Formula  Space group  Method  Atomic volume [Å3/atom]  expt.
filled skutterudite BaFe₄P₁₂  -  r2SCAN meta-GGA  14.4  -
rhombohedral GaSiSe  R3̄m, No. 166  r2SCAN+D4  23.2  -
LiGa3N3H  P3m1  HSE06 hybrid DFT  10.9  -
cubic ordered W₀.₅Mo₀.₅  Fd3̄m, No. 227  r2SCAN meta-GGA  15.8  -
tetragonal Li₂La₂Pr₄Ga intermetallic  I4/mmm, No. 139  r2SCAN meta-GGA  31.1  -
trigonal ordered BeSe₀.₈S₀.₂  P3m1, No. 156  r2SCAN+rVV10  16.5  -
rhombohedral Li₂BC  R3m, No. 160  r2SCAN meta-GGA  10.0  -
monoclinic Zn₂P₂O₇  C2, No. 5  HSE06 hybrid DFT  14.6  Zn2P2O7 (C2/c): volume 11.02 Å³/atom (350 K, diffraction)
HfP2O6  P21  r2SCAN meta-GGA  14.2  -
cubic platinum tin antimonide Pt₂Sn₃Sb  Pn3̄m, No. 224  r2SCAN meta-GGA  23.1  -
rhombohedral gold indium oxide AuInO₂  R3̄m, No. 166  r2SCAN+rVV10  14.6  -
KMn3N  P4/mmm  r2SCAN meta-GGA  16.2  -
Rh3Ga3Ge4  Im-3m  r2SCAN meta-GGA  16.4  -
KYMg2S4  P-3m1  r2SCAN meta-GGA  24.4  -
orthorhombic Mn₂Fe₃Al₃ intermetallic  Cmmm, No. 65  r2SCAN meta-GGA  12.8  -
Tl2Hg2ZnS4  C2/c  r2SCAN+rVV10  24.7  -
orthorhombic YTe₂Se  Cmcm, No. 63  vdW-DF3-opt2  27.7  -
tetragonal mercury selenide Hg₇Se₂  P4̄m2, No. 115  r2SCAN+rVV10  26.6  -
cubic TlMgBO₃  P2₁3, No. 198  r2SCAN meta-GGA  13.8  -
cubic sodium rhenium oxide Na₃Re₄O₁₂  Im3̄, No. 204  r2SCAN meta-GGA  11.6  -
orthorhombic AcSb₂S  Cmcm, No. 63  r2SCAN+D4  29.6  -
orthorhombic Be₅CO₅  Pmn2₁, No. 31  r2SCAN meta-GGA  7.4  -
orthorhombic SrPb₂Sn₂ intermetallic  Cmcm, No. 63  r2SCAN meta-GGA  30.6  -
Li2Sc2CO2  R-3m  r2SCAN meta-GGA  10.3  -